Simulation summary

When trigonal Al₇KSi₂F₃₀ in P3̄ is calculated with HSE, the computed direct band gap is 9.49 eV.
We ran HSE on monoclinic Cu₂SiSe₃ in Cc and found that its computed direct band gap is 1.50 eV, its computed electronic band gap E_g with SOC included is 1.46 eV, its volumetric mass density is 5.16 g cm⁻³ and its energy above the convex hull of competing phases is -19 meV atom⁻¹. Experimentally, it has a density of 5.237 g/cm³ (β, monoclinic, X-ray density).
We ran r²SCAN on monoclinic Zr₂NaN₃ in C2/m and found that its computed direct band gap is 1.22 eV.
We ran r²SCAN on RbZr2N3 in P63/mmc (no spin) and found that its computed direct band gap is 2.44 eV.
We ran GGA-PBEsol on bixbyite Al₂O₃ in Ia3̄ and found that its computed direct band gap is 5.35 eV. Experiment gives Al2O3 (α, R-3c) a band gap of 8.8 eV (direct).
When BaCaAgIO6 in Cm is calculated with HSE, the computed direct band gap is 3.88 eV and the volumetric mass density is 5.96 g cm⁻³.
When monoclinic NaTl₂CdP₃O₁₂ in C2/c is calculated with HSE, the computed direct band gap is 3.41 eV and the computed electronic band gap E_g with SOC included is 3.34 eV.
We ran HSE on GaAl3O6 in R-3 and found that its computed direct band gap is 6.99 eV, its computed electronic band gap E_g with SOC included is 6.93 eV, its volumetric mass density is 4.68 g cm⁻³ and its energy above the convex hull of competing phases is 16 meV atom⁻¹. Measurements on GaAl3O6 (alloy, R-3c) find a band gap of 7.88 eV (film, XPS energy-loss onset).
We ran HSE on rock-salt GaN in Fm-3m and found that its computed direct band gap is 4.14 eV and its computed electronic band gap E_g with SOC included is 1.90 eV. Experiment gives GaN (phase not stated) a band gap of 3.4 eV (direct, approximate). Experiment gives GaN (wurtzite, P63mc) a band gap of 3.4 eV (optical).
We ran HSE on monoclinic BiLi₂AsS₄ in P2₁ and found that its computed direct band gap is 2.41 eV.
When Sb4B3N3 in P321 is calculated with HSE, the computed direct band gap is 0.28 eV and the computed electronic band gap E_g with SOC included is 0.00 eV.
We ran HSE on AgGaP2S6 in C2 and found that its computed direct band gap is 2.36 eV.